When TiN is calculated with r2SCAN, the bulk modulus is 297 GPa. When TiN (Fm-3m) is measured, the bulk modulus is 282 GPa (powder, radial X-ray diffraction in a diamond-anvil cell at 54.7 degrees).